Q: What does DFT (r2SCAN) give for AgTaF6 (R-3)?
A: The volume is 16.2 A^3/atom.
In experiments on AgTaF6 (P42/mcm), the volume is 14.98 Å³/atom (diffraction).

Task: estimate the DFT (r2SCAN) result for Cu2AuGa (Pmmn, #59).
Answer: volume 13.8 A^3/atom

Q: What does DFT (r2SCAN) give for LaHf2Co9 (R-3m)?
A: The volume is 14.0 A^3/atom.

Q: What does DFT (r2SCAN) give for Li2LaYSe4 (P2/m, #10)?
A: The volume is 24.7 A^3/atom.

Task: estimate the r2SCAN+rVV10 result for BaSc2As2 (I4/mmm).
Answer: volume 26.7 A^3/atom

Q: What does r2SCAN+rVV10 give for Sr2ICl3 (Amm2)?
A: The volume is 36.1 A^3/atom.

Task: estimate the r2SCAN+rVV10 result for C9H5ClINO (P2_1/c, #14).
Answer: volume 13.1 A^3/atom

Task: estimate the DFT (r2SCAN) result for LiPO2F2 (C2/c).
Answer: volume 14.6 A^3/atom

Q: What does DFT (r2SCAN) give for Pd4PtBi (C2/m, #12)?
A: The volume is 16.4 A^3/atom.

Q: What does r2SCAN+rVV10 give for C4H18Cl3GdN6O8 (C2/c, #15)?
A: The volume is 10.3 A^3/atom.
Experimentally, it has a volume of 10.83 Å³/atom (293 K, diffraction).

Q: What does DFT (r2SCAN) give for MgZr3Mn2 (P4/mmm)?
A: The volume is 20.4 A^3/atom.

Task: estimate the r2SCAN+U result for Ni5Ti(PO4)6 (R3, #146).
Answer: volume 11.7 A^3/atom

Task: estimate the DFT (r2SCAN) result for CaMg7Ni5 (Imm2, #44).
Answer: volume 16.5 A^3/atom

Task: estimate the DFT (r2SCAN) result for Rh2MnIn (P4/mmm, #123).
Answer: volume 15.3 A^3/atom

Task: estimate the DFT (r2SCAN) result for NiPt3 (Pmmm, #47).
Answer: volume 14.3 A^3/atom

Q: What does DFT (r2SCAN) give for Co2PS3 (P21)?
A: The volume is 13.6 A^3/atom.

Task: estimate the r2SCAN+U+rVV10 result for Mo2NCl8 (P2/c, #13).
Answer: volume 24.9 A^3/atom

Task: estimate the r2SCAN+rVV10 result for Tl2UGeS4 (P2/m, #10).
Answer: volume 25.3 A^3/atom

Task: estimate the DFT (r2SCAN) result for Co4Ni15Zn (P4/mmm, #123).
Answer: volume 10.7 A^3/atom

Q: What does DFT (r2SCAN) give for Y5Ni (C2/m)?
A: The volume is 28.8 A^3/atom.

Task: estimate the DFT (r2SCAN) result for Ba2ThP2N6 (R-3m, #166).
Answer: volume 17.0 A^3/atom

Task: estimate the r2SCAN+rVV10 result for TiOS (P21/m).
Answer: volume 16.4 A^3/atom

Q: What does DFT (r2SCAN) give for Zr2RhZn (P4/mmm, #123)?
A: The volume is 18.0 A^3/atom.

Q: What does DFT (r2SCAN) give for Ti6Pt5Ga (C2/m, #12)?
A: The volume is 15.4 A^3/atom.

Q: What does DFT (r2SCAN) give for Na2VAs2 (Ibam, #72)?
A: The volume is 24.1 A^3/atom.

Q: What does r2SCAN+rVV10 give for Sr4Bi2S (Cmce, #64)?
A: The volume is 37.5 A^3/atom.

Q: What does DFT (r2SCAN) give for YMgSn (I4/mmm, #139)?
A: The volume is 25.6 A^3/atom.

Q: What does DFT (r2SCAN) give for SrCaLa2Ni (P4/mmm, #123)?
A: The volume is 36.8 A^3/atom.

Q: What does DFT (r2SCAN) give for Ni5Ga (Cmmm, #65)?
A: The volume is 10.9 A^3/atom.

Task: estimate the DFT (r2SCAN) result for Ti3Fe8Si (R3m, #160).
Answer: volume 12.9 A^3/atom

Q: What does DFT (r2SCAN) give for CsV5Se8 (C2/m, #12)?
A: The volume is 22.2 A^3/atom.

Task: estimate the r2SCAN+rVV10 result for C10H18Cl2CoN6 (P-1, #2).
Answer: volume 9.7 A^3/atom